According to PBEsol, NaMgF3 (space group Pnma) (+1.5% biaxial strain in the (001) plane) has a mean atomic volume of 11.5 Å³ per atom. When unstrained NaMgF3 (Pnma) is measured, the volume is 11.31 Å³/atom (diffraction).
According to MACE-MPA-0 (machine-learned potential), ordered Sn0.5Si0.5O2 (space group No. 65) (-4.5% (100) biaxial strain) has a mean atomic volume of 9.5 Å³ per atom.
According to PBEsol, CdSnO3 (space group No. 12) (+2% (010) biaxial strain) has a mean atomic volume of 14.4 Å³ per atom.
According to SevenNet-l3i5 (machine-learned potential), Ta2NbP3 (space group No. 189) (at 4 GPa) has a mean atomic volume of 17.9 Å³ per atom.
At the SevenNet-l3i5+D3(BJ) (machine-learned potential) level, LaAgOSe (space group No. 156) shows a mean atomic volume of 23.1 Å³ per atom.
At the SevenNet-l3i5 (machine-learned potential) level, CuGaO2 (space group No. 160) (at 1.5 GPa) shows a mean atomic volume of 12.2 Å³ per atom. Experiment gives CuGaO2 (R-3m) at ambient pressure a volume of 11.32 Å³/atom (diffraction).
According to PBEsol, Fe6CoNi5 (space group P4/mmm) (+1% biaxial strain in the (001) plane) has a mean atomic volume of 10.9 Å³ per atom.
According to PBEsol, MoSi2-type Hf2Cu (space group No. 139) (+0.8% (001) biaxial strain) has a mean atomic volume of 18.1 Å³ per atom. Experiment gives unstrained Hf2Cu (I4/mmm) a volume of 18.64 Å³/atom (diffraction).
According to rigid-ion Morse (force field), SrTiO3 (space group No. 160) (remark: doubtful) has a mean atomic volume of 12.1 Å³ per atom. Experimentally, SrTiO3 (Pm-3m) has a volume of 11.91 Å³/atom (diffraction).
At the EAM (force field) level, AgCuAl (space group P3m1) shows a mean atomic volume of 15.4 Å³ per atom.
At the MEAM (force field) level, Mn2FeNi (space group No. 123) (+0.5% (100) biaxial strain) shows a mean atomic volume of 12.0 Å³ per atom.
At the rVV10 level, Pb2SSe (space group P4/nmm) shows a mean atomic volume of 28.9 Å³ per atom.
At the PBE+U level, LiNiNbO4 (space group P4322) shows a mean atomic volume of 11.2 Å³ per atom.
At the PBE+D3(BJ) level, GeTe2 (space group No. 137) shows a mean atomic volume of 30.6 Å³ per atom.
According to MACE-MPA-0 (machine-learned potential), Fe13Mn3 (space group No. 123) (-1.5% (001) biaxial strain) has a mean atomic volume of 11.4 Å³ per atom.
At the PBE level, AgCu2Sn (space group F-43m) shows a mean atomic volume of 16.4 Å³ per atom.